First-principles data

IrRhSi2 (P2_1/m, monoclinic) (under biaxial strain of -0.5% in the (010) plane) was studied in SevenNet-l3i5 (machine-learned potential), where its atomic volume equals 14.2 A^3/atom.

Within AM05, In4P2BiSb (Pmm2, orthorhombic) (-0.5% strain applied along the [100] axis) is found to have an atomic volume of 30.6 A^3/atom.

CaZnAs (C2/m, monoclinic) was studied in HISS, where its atomic volume equals 22.9 A^3/atom.

Sc2InN (R-3m, rhombohedral) (+2% strain applied along the [0001] axis) was studied in DFT (PBEsol), where its atomic volume equals 17.0 A^3/atom.

W3VS6Se2 (P3m1, trigonal) (at p = 4 GPa) was studied in r2SCAN+D3(BJ), where its atomic volume equals 17.3 A^3/atom.

SrMg2Ti2O7 (P1) was studied in HSE06 hybrid DFT, where its atomic volume equals 11.1 A^3/atom.

Within optB88-vdW, Sc3Hf2TaIr6 (Cmmm) is found to have an atomic volume of 17.0 A^3/atom.

Experiment gives unstrained NbN (P63/mmc) a volume of 10.55 Å³/atom (diffraction). Within optPBE-vdW, δ′-NbN (+3% strain applied along the [11-20] axis) is found to have an atomic volume of 11.0 A^3/atom.

SrFe2Se6 (P-31m, trigonal) (at p = 1.5 GPa) was studied in PET-OMat-S (machine-learned potential), where its atomic volume equals 21.9 A^3/atom.

Ta3Co5 (Cmmm, orthorhombic) (at p = 8 GPa) was studied in MACE-MPA-0 (machine-learned potential), where its atomic volume equals 12.8 A^3/atom.

Ga2B2P3Sb (R3m, rhombohedral) (under biaxial strain of +3% in the (0001) plane) was studied in DFT (PBEsol), where its atomic volume equals 18.2 A^3/atom.

Within r2SCAN meta-GGA, Rh4NiFe5 (P3m1) is found to have an atomic volume of 12.8 A^3/atom.

Experimentally, MnSe (P63mc) has a volume of 24.70 Å³/atom (diffraction). MnSe (Cmcm, orthorhombic) was studied in r2SCAN meta-GGA (remark: not the ground state), where its atomic volume equals 20.7 A^3/atom.

Within HSE06 hybrid DFT, Ga4SbAs3 (Cmc21) is found to have an atomic volume of 24.3 A^3/atom.

Within CHGNet 0.3.0 (machine-learned potential), TiW2CrN4 (P3m1) is found to have an atomic volume of 9.7 A^3/atom.

Within SCAN+rVV10, LaAg2Ga2 (I4/mmm, tetragonal) is found to have an atomic volume of 20.5 A^3/atom.

Within r2SCAN meta-GGA, VNi3Se4 (Ima2, orthorhombic) (remark: doubtful) is found to have an atomic volume of 19.3 A^3/atom.

In the lab, ScSi2 (P6/mmm) shows a volume of 15.02 Å³/atom (diffraction). Within DFT-LDA, ScSi2 (I4/mmm, tetragonal) is found to have an atomic volume of 16.0 A^3/atom.

Pb3ZnSe4 (P-43m, cubic) was studied in GFN1-xTB (tight binding), where its atomic volume equals 33.7 A^3/atom.

AgBSi4N4 (P-43m, cubic) was studied in HSE06 hybrid DFT, where its atomic volume equals 29.0 A^3/atom.

Mn5Co2Ni5 (C2/m, monoclinic) was studied in DFT (PBEsol) (remark: doubtful), where its atomic volume equals 10.9 A^3/atom.

Co2CuAl3 (P4/mmm, tetragonal) was studied in BEEF-vdW, where its atomic volume equals 12.2 A^3/atom.

Within r2SCAN meta-GGA, Sr2Ni6Sn (C2/m) (+0.5% uniaxial strain along [100]) is found to have an atomic volume of 16.8 A^3/atom.

B2SbAs (P-4m2, tetragonal) was studied in MACE-MPA-0 (machine-learned potential), where its atomic volume equals 16.1 A^3/atom.

NbSn2SSe5 (P3m1) (at 1.5 GPa) was studied in rev-vdW-DF2, where its atomic volume equals 23.2 A^3/atom.

Experiment gives Sn (I41/amd) a volume of 27.06 Å³/atom (298 K, diffraction). Within DFT (PBEsol), hexagonal close-packed Sn is found to have an atomic volume of 26.3 A^3/atom.

MgPb3S3Se (R3m) (+1.5% biaxial strain in the (0001) plane) was studied in r2SCAN meta-GGA, where its atomic volume equals 25.4 A^3/atom.

Within r2SCAN meta-GGA, SrLiP (P63/mmc) is found to have an atomic volume of 22.2 A^3/atom.

AsS2 (R-3m) was studied in DFT-LDA, where its atomic volume equals 19.1 A^3/atom.

Hf4WSe6Te4 (P3m1, trigonal) was studied in rev-vdW-DF2, where its atomic volume equals 25.8 A^3/atom.

Al2TaC2 (Immm, orthorhombic) (at p = 1.5 GPa) was studied in HISS, where its atomic volume equals 11.6 A^3/atom.

Within r2SCAN+D3(BJ), W3VS8 (P-6m2, hexagonal) is found to have an atomic volume of 17.8 A^3/atom.